First-principles data

| Formula | Space group | Case | Theory | Result | measured |
|---|---|---|---|---|---|
| zinc blende gallium(III) arsenide | - | - | GGA-PBEsol | average volume per atom 23 Å³ per atom | volume 22.59 Å³/atom (diffraction) |
| LaNiHgSi | Cmmm | (001)-plane biaxial strain: +2% | GGA-PBEsol | DOS near E<sub>F</sub> (about ±0.2 eV) 0.706 states/eV per atom | - |